First-principles data

Within HSE06 hybrid DFT, SnHfO3 in #160 is found to have a hole mass (harmonic mean over directions) of 0.928 m_e and a highest zone-centre vibration of the computed cell of 802.0 cm⁻¹.
AuGeSb in #156 (using the AuGeAs cell parameters) was studied in r2SCAN meta-GGA, where its density of states within about 0.2 eV of the Fermi level equals 0.371 states/eV per atom and its mean Fermi velocity equals 12.61 10⁵ m/s.
Sc2Ga2InN5 in #71 was studied in PBE0 (remark: doubtful: the cell and its end members may not have kept one structure), where its energy of mixing from Sc4InN5 and Ga4InN5 in the Immm structure equals 38.57 meV/atom.
Experiment gives Zr2Se (Pnnm) a volume of 19.98 Å³/atom (diffraction). Within DFT (PBEsol), Zr2Se in #63 is found to have a volume of 21.1 Å³ per atom.
GaAlIn3BAs6 in Cm was studied in r2SCAN+D3(BJ), where its formation energy equals -0.25 eV per atom.
GaAlN2 in #160 was studied in r2SCAN meta-GGA (remark: without LO-TO splitting), where its highest zone-center phonon frequency equals 801 cm⁻¹.
HfZrCuZn in #99 (using the HfZrPdZn cell parameters) was studied in r2SCAN meta-GGA, where its resistivity times mean free path, ρλ (in the basal plane) equals 11.83 10⁻¹⁶ Ω m² and its resistivity times mean free path, ρλ (along c) equals 14.66 10⁻¹⁶ Ω m².
MnSn4 in #229 was studied in MACE-MPA-0 (machine-learned potential), where its longitudinal speed of sound in a polycrystal equals 3.404 km/s, its transverse speed of sound in a polycrystal equals 1.996 km/s and its elastic Debye temperature equals 225.1 K.